Computed values

At the DFT-r2SCAN level, Sc2S2Te [Immm] (+3% biaxial strain in the (001) plane, other dimensions held) shows an electron effective mass of 0.90 m_e.
At the GW (G0W0@r²SCAN) level, MgBe<sub>4</sub>SSe<sub>4</sub> [R3m, No. 160] (+3% biaxial strain parallel to (10-10)) shows a calculated band gap of 3.21 eV.
According to PET-MAD-S 1.6 (machine-learned potential), ZrPo [P63/mmc] has a formation energy of -0.32 eV/atom.
At the SevenNet-l3i5 (machine-learned potential) level, Ag<sub>2</sub>CuAl<sub>3</sub> [P4/mmm, No. 123] (remark: doubtful: it relaxed to a cell whose proportions differ from the given one's by over 8%) shows a formation energy of -0.10 eV/atom.
According to DFT-r2SCAN, ZrPd [P4/nmm, No. 129] (in the unit cell of NbPd) has a density of states within about 0.2 eV of the Fermi level of 0.720 states/eV per atom, a shear modulus (Hill average) of 62.22 GPa, a Young's modulus (Hill average) of 169.9 GPa, an elastic constant C11 of 245.9 GPa, an elastic constant C12 of 210.9 GPa and an elastic constant C13 of 167.8 GPa.
According to DFT-PBEsol, Zr2CoSi3 [P63/mmc] has a formation energy of -0.82 eV/atom.
According to SCAN+rVV10, CaLu<sub>2</sub>TiP<sub>4</sub> [P2/m, No. 10] (remark: doubtful: it includes the strain energy of another functional's geometry) has a formation energy of -1.41 eV/atom.
As measured, Ar (fcc, Fm-3m) has a density of 1.771 g/cm³ (0 K). According to HSE06+D3, bcc Ar [Im-3m, No. 229] has a density of 1.529 g/cm³, a mean distance to the nearest neighbour of 3.834 Å, a lattice constant a of 4.427 Å and a mean distance from the Ar site to its 8 nearest neighbours of 3.834 Å.
According to SCAN, InGaWO<sub>6</sub> [P-31c, No. 163] (remark: doubtful: it includes the strain energy of another functional's geometry) has a formation energy of -2.07 eV/atom.
At the r²SCAN+D3(BJ) level, phenanthrene (C<sub>14</sub>H<sub>10</sub>) (at 3 GPa) shows a longest distance from C to its first shell of neighbours of 1.443 Å and a change in volume of -14.12 %.
At the DFT-r2SCAN level, Sc<sub>2</sub>CuAgO<sub>4</sub> [C2/m, No. 12] shows a hole mass (harmonic mean over directions) of 1.365 m_e.
At the DFT-PBEsol level, FeCuGe [Cmcm] shows a volume of 12.1 Å³/atom.
Experiment gives SbO2IF8 (P21/c) at ambient pressure a volume of 14.60 Å³/atom (diffraction). According to PET-MAD-S 1.6+D3(BJ) (machine-learned potential), SbO2IF8 [P21/c] (at 2 GPa) has a volume of 12.4 Å³/atom.
According to r²SCAN+rVV10, Zn<sub>2</sub>HgSe<sub>3</sub> [P1, No. 1] (in the unit cell of Zn<sub>2</sub>HgS<sub>3</sub>) has a calculated band gap of 0.81 eV.
According to rSCAN, KS [P6<sub>3</sub>/mmc, No. 194] (B4-type starting model) has a density of states within about 0.2 eV of the Fermi level of 3.320 states/eV per atom and a mean Fermi velocity of 0.701 10⁵ m/s.
According to DFT-r2SCAN, Sc<sub>3</sub>Ru<sub>2</sub>Ga [P4/mmm, No. 123] ((001) in-plane biaxial strain of +2%, no out-of-plane cell relaxation) has a calculated band gap of 0.00 eV.
At the DFT-PBEsol level, Ti<sub>5</sub>Co<sub>6</sub>Ni [Immm, No. 71] shows a density of states within about 0.4 eV of the Fermi level of 0.809 states/eV per atom.
At the PET-MAD-S 1.6 (machine-learned potential) level, LaCdPb [P6<sub>3</sub>mc, No. 186] shows a bulk modulus of 55 GPa.
At the DFT-HSE06 level, RbLiGeF<sub>6</sub> [P312, No. 149] shows a volume of 15.8 Å³/atom.
At the DFT-r2SCAN level, Mn<sub>2</sub>Au<sub>4</sub>Ag<sub>3</sub> [C2/m, No. 12] shows a magnetic moment of 0.99 μB/atom.
According to rev-vdW-DF2, InGa<sub>3</sub>B<sub>4</sub>Se<sub>8</sub> [P3m1, No. 156] has a volume of 20.6 Å³/atom.
At the GLLB-SC level, B8 MgTe (uniaxial [1-100] strain of -1%) shows an electron effective mass of 0.32 m_e.
According to SevenNet-0 (machine-learned potential), In<sub>4</sub>Bi<sub>2</sub>SeS [I-4m2, No. 119] has a formation energy of -0.20 eV/atom.
According to EAM (force field), Ni<sub>8</sub>Mg [I4/mmm, No. 139] (remark: without LO-TO splitting) has a highest zone-center phonon of 397 cm-1.